Simulation summary

formula	symmetry	system	theory	remark	result	experiment
LiBaSrO6I	R3	-	CAM-B3LYP	-	calculated lowest direct band-gap energy E_dir 7.339 eV	-
BeMgCd2Te4	P-42m	(001) in-plane biaxial strain of +1.6%	r²SCAN	-	volume 32 Å^3/atom	-
MgTiGa2	P4/mmm	+1.6% strain applied along the [001] axis	MS2	-	electronic DOS in a window of about ±0.2 eV centered on the Fermi energy 0.363 states/eV per atom; average Fermi velocity 5.483 10⁵ m/s; strain energy 1.686 meV per atom; stress along the uniaxial loading direction (positive for tension) 2.338 GPa	-
Ca4TiN4	P-1	-	HSE06	-	calculated lowest direct band-gap energy E_dir 2.643 eV	-
BaCa2SeO6	R-3	+2% biaxial strain in the (0001) plane, other dimensions held	GGA-PBEsol	-	static dielectric constant κ 15	-
ordered Ba0.5Sr0.5BrI	Imma	-	PET-OMat-S (machine-learned potential)	-	formation energy per atom -2.1 eV/atom	-
BaCdOPo	P63mc	-	GGA-PBEsol	doubtful: two programs disagree under PBEsol	average high-frequency dielectric constant 7.714; long-wavelength index of refraction (isotropic average) 2.777	-
ordered Ga0.8Al0.2As	I-4	-	PET-OMAD-S (machine-learned potential)	-	GH 37.08 GPa; Young's modulus (Voigt–Reuss–Hill average) 93.31 GPa; ν_VRH 0.258; HV (empirical estimate) 5.599 GPa; polycrystalline longitudinal sound velocity 4.788 km s⁻¹; transverse sound velocity vt of the polycrystalline aggregate 2.734 km s⁻¹	-
Mn2B2Si	Cmmm	(001) in-plane biaxial strain of -1.6%	PBEsol+DMFT	-	maximum dynamically screened moment of a d shell in the paramagnetic state 0.398 μB; largest instantaneous d-shell magnetic moment 1.836 μB; quasiparticle mass enhancement 1/Z 1.492	-
HfNbN2	Pmm2	-	GGA-PBEsol	-	lowest Γ-point phonon frequency excluding acoustic modes (imaginary reported as negative) 163.7 cm^-1; e-ph coupling constant 0.454; electron mean free path at room temperature 4.483 nm	-
Mg3Pd3In	R-3m	-	GGA-PBEsol	-	bulk modulus B 94 GPa	-
CaTaO3	R3c	-	GGA-PBEsol	-	bulk modulus B 165 GPa	-
Sc2InN3	Immm	(010) in-plane biaxial strain of +0.8%	r²SCAN	without LO-TO splitting	highest Γ-point phonon frequency 542 cm^-1	-
NaKTe	P-62m	-	GGA-PBEsol	-	volume 36 Å^3/atom	NaKTe (Pnma): volume 33.78 Å³/atom (diffraction)
CaGeI4	C2/m	-	rVV10	-	GH 9.06 GPa; Young's modulus (Voigt–Reuss–Hill average) 23.26 GPa; ν_VRH 0.284	-
YN	P63/mmc	-	GGA-PBEsol	without LO-TO splitting	highest Γ-point phonon frequency 437 cm^-1	-
Sr2CoZnO2Se2	P3m1	-	HSE06	not the ground state	unit cell dimension a 4.028 Å; c-axis lattice parameter 11.79 Å; mass per unit volume 4.909 g/cc; mean nearest-neighbour distance 2.171 Å; smallest first-neighbour distance of selenium 2.491 Å; longest Se–neighbour distance in the first coordination sphere 2.516 Å	-
FeI4	Cmmm	-	HSE06	-	electronic DOS in a window of about ±0.4 eV centered on the Fermi energy 0.738 states/eV per atom; largest on-site spin moment 3.234 μB	-
AlB3As4	R3m	10 GPa	HSE12	-	volume 15 Å^3/atom	-
ordered CdS0.5Se0.5	R3m	(0001) in-plane biaxial strain of +1.5%	PET-OMat-S (machine-learned potential)	-	volume 28 Å^3/atom	-
Cs2K2CdP2	R-3m	-	SCAN	-	formation energy per atom -0.5 eV/atom	-
TiGeO4	Cmmm	-	DD-PBE0	-	calculated lowest direct band-gap energy E_dir 2.800 eV	-
ordered Ba0.8Sr0.2Te	R-3m	+3.6% strain applied along the [0001] axis	MS-PBEl	-	volume 44 Å^3/atom	-
AlB2-type ScB2	-	-	PET-OMAD-S (machine-learned potential)	-	C44 169.7 GPa; ν_VRH 0.120; polycrystalline longitudinal sound velocity 10.58 km s⁻¹; transverse sound velocity vt of the polycrystalline aggregate 6.950 km s⁻¹; θD from elastic constants 1058 K	Debye temperature 1020 K (AlB2 type)